Simulation summary

| crystal | space group | case | method | result | lab value |
|---|---|---|---|---|---|
| LuMgAl | P-62m | no spin | r²SCAN | bulk modulus 63 GPa | - |
| cubic Cs₂SrMgF₆ | Fm-3m | - | PBE | net magnetic moment 0.00 μB/atom | - |
| cubic ScFeCo₂ | Fm-3m | - | r²SCAN | formation energy -0.19 eV/atom | - |
| orthorhombic Tc₂CoB₂ | Immm | - | r²SCAN | density 9.46 g/cm³; energy above competing phases -2 meV/atom; cohesive energy 6.26 eV/atom; states at Fermi level 0.63 per eV per atom | - |
| CsGeI3 | R3m | - | HSE06 with spin-orbit coupling | excess of the least direct gap over the band gap by HSE06 with spin-orbit coupling 0.01 eV; narrowing of HSE06's band gap by spin-orbit coupling 0.13 eV | - |
| tetragonal Mn₇Co₃Ga₂C₂ | I4/mmm | - | r²SCAN | largest atomic moment 3.02 μB; magnetisation 1.42 T; size of the spin polarisation at Fermi level 5 %; lead of parallel spins over the best other order -6.1 meV per magnetic atom | - |
| TiB | Cmcm | - | r²SCAN | density 4.60 g/cm³; energy above competing phases 5 meV/atom; cohesive energy 6.33 eV/atom; states at Fermi level 0.46 per eV per atom | TiB (Pnma): density = 4.5 g/cm³, cohesive energy = 279 kcal/mol (298 K) |
| hexagonal AgOs₃O₉ | P6/mmm | - | PBEsol | volume 13.1 Å³/atom | - |
| Cu2ZnTiS4 | Pmn21 | - | HSE06 | calculated band gap 1.89 eV | - |
| triclinic Na₄IrO₅ | P-1 | - | r²SCAN | density 5.13 g/cm³; energy above competing phases -41 meV/atom; cohesive energy 4.03 eV/atom | - |
| orthorhombic Cs₂AgIBr₂ | Pnma | - | HSEsol | volume 40.0 Å³/atom | - |
| orthorhombic CsIrO₂ | Cmcm | - | a learned potential, which relaxed it where DFT didn't | volume, as a learned potential alone relaxes it 21.21 Å³ per atom; formation energy, as a learned potential alone relaxes it -1.041 eV per atom; energy above rivals, as a learned potential alone relaxes it 88 meV per atom | - |
| monoclinic Fe₃Ti₄O₁₃ | Cm | - | r²SCAN+U | formation energy -2.53 eV/atom | - |
| orthorhombic V₃BN | Cmcm | - | r²SCAN | net magnetic moment 0.00 μB/atom | - |
| tetragonal ThI₂F₂ | I-42d | - | HSE06 | calculated band gap 4.11 eV | - |
| hexagonal Mn₂BiSb | P-6m2 | transition: Curie | PBE | energy of disordered spins above the order 118 meV per spin; share of their size that disordered spins keep 98 %; change of pressure as the spins disorder -0.1 GPa | - |
| tetragonal Ba₂FeSnO₆ | P4/mmm | - | r²SCAN | calculated band gap 0.00 eV | - |
| wurtz-stannite Li₂CdSiS₄ | - | - | HSEsol | net magnetic moment 0.00 μB/atom | - |
| hexagonal Ca₃CrN₃H | P6₃/m | - | PBE | volume 14.3 Å³/atom | - |
| hexagonal CsMnSb | P6₃/mmc | - | r²SCAN+rVV10 | volume 38.0 Å³/atom | - |
| orthorhombic As₂Se₂S | Cmc2₁ | - | HSE06+D3 | calculated band gap 1.92 eV | As2Se2S (amorphous): optical gap = 1.62 eV (298 K, glass; edge at 15% transmission, 0.178 cm thick (absorption about 8 cm-1), optical transmission) |
| tetragonal LaB₂C₂ | P4/mbm | - | PBE | net magnetic moment 0.00 μB/atom | - |
| hexagonal K₃SeS₂ | P-62m | - | HSE06 | calculated band gap 1.95 eV | - |
| scheelite-type YVO4 | I41/a | - | r²SCAN | bulk modulus 156 GPa | bulk modulus = 138 GPa (powder, high-pressure XRD) |
| monoclinic BaB₂O₄ | C2 | - | r²SCAN | bulk modulus 65 GPa | BaB2O4 (β, R3): bulk modulus = 60.6 GPa |
| Cs2NaIrI6 | Fm-3m | - | r²SCAN+rVV10 | density 5.33 g/cm³; energy above competing phases 58 meV/atom; cohesive energy 2.94 eV/atom | - |
| Pb2SiO4 | P21 | - | PBE | density 5.87 g/cm³; energy above competing phases 25 meV/atom; cohesive energy 5.12 eV/atom | Pb2SiO4 (monoclinic): density = 7.6 g/cm³ (298 K) |
| Ba2CuMoO6 | I4/mmm | - | r²SCAN+U | volume 13.4 Å³/atom | - |
| tetragonal BaZnSn | P4/nmm | - | r²SCAN | volume 30.6 Å³/atom | BaZnSn (P63/mmc): volume = 31.37 Å³/atom (diffraction) |
| tetragonal Fe₂OF₄ | I-42m | - | r²SCAN+U | largest altermagnetic splitting 0.21 eV; mean altermagnetic splitting 0.051 eV; lead of the best altermagnetic order over the best other 39.3 meV per magnetic atom | - |
| triclinic Sc₄(SO₄)₅(S₂O₃) | P1 | - | r²SCAN | volume 15.0 Å³/atom | - |
| cubic HgS | Pa-3 | - | PBE | formation energy -0.06 eV/atom | HgS (cinnabar, P3121): formation enthalpy = -13.9 kcal/mol, or -0.301 eV/atom (298 K) |